Calculated properties

Calculations on wurtzite-stannite Cu2ZnGeS4 (space group Pmn21) with MN12-SX yield a calculated widest gap in the density of states around EF of 1.577 eV and a calculated occupied-unoccupied gap of 1.577 eV. In experiments on Cu2ZnGeS4 (Pmn21), the band gap is 2.1 eV (orthorhombic). With PBEsol, we obtain for CuAgAs2O4 (space group P1) a mean atomic volume of 15.4 Å³/atom. Calculations on barium zincate (BaZnO2) (space group No. 62) with DSH yield a calculated widest gap in the density of states around EF of 5.228 eV and a calculated occupied-unoccupied gap of 5.228 eV. Calculations on V2IrC (space group No. 194) with r2SCAN yield a mean atomic volume of 11.4 Å³/atom. With HSE06, we obtain for YScPt (space group No. 189) a calculated band-gap energy of 0.00 eV. Calculations on Zn_Cu in Cu2HgGeS2Te2 (space group No. 42) (1 in 8) with r2SCAN+SOC yield an electronic density of states near the Fermi level (within about 0.4 eV) of 0.148 states/eV per atom. Calculations on Si_Al (site 2 of 3) in Ga2Al3N2P3 (space group No. 1) (1 in 9) with HSE06 (remark: doubtful: it includes the strain energy of another functional's geometry) yield a substitutional energy of 1.61 eV. With r2SCAN+D3(BJ), we obtain for Ga2SbP (space group No. 26) (remark: doubtful: it includes the strain energy of another functional's geometry) an alloy formation enthalpy from the P63mc parent compounds GaP and GaSb of 50.95 meV atom⁻¹. Calculations on Zr substituting for Sc in Mg2ScTaO6 (space group R3) (1 in 4) with r2SCAN+rVV10 (remark: doubtful: it includes the strain energy of another functional's geometry) yield a substitutional energy of 2.05 eV. Calculations on Bi_Sn in tin(IV) sulfide (SnS2) (space group No. 122) (1 in 10) with GW (G₀W₀@r2SCAN) yield a calculated widest gap in the density of states around EF of 1.306 eV and a calculated occupied-unoccupied gap of 1.238 eV. In experiments on undoped SnS2 (P-3m1), the band gap is 2.2 eV (298 K, direct). Calculations on MoSiGe (space group No. 107) with PET-MAD-S 1.6 (machine-learned potential) yield a mean atomic volume of 14.1 Å³/atom. Calculations on the (010) surface plane of CoRhAs2 (space group No. 11) (7.0 Å film) with PBEsol yield a γ_surf of 1.41 J m⁻². Calculations on ScIrO4 (space group P21/c) with HSE06 (remark: doubtful: it includes the strain energy of another functional's geometry) yield an E_f of -1.82 eV/atom. With r2SCAN, we obtain for V3B2 (space group No. 63) a mean atomic volume of 10.5 Å³/atom. In experiments on V3B2 (P4/mbm), the volume is 10.02 Å³/atom (diffraction). Calculations on the (11-20) surface of CsPrS2 (space group R-3m) (8.4 Å film) with PBEsol+SOC (remark: doubtful: differences from other cells or methods may come from unequal k-meshes, smearings or other settings) yield a maximum on-site orbital magnetic moment (absolute value) of 1.638 Bohr magnetons. Calculations on a 2D form of Ga2TeS with HSE06 (remark: doubtful) yield an ionisation energy of 5.31 eV.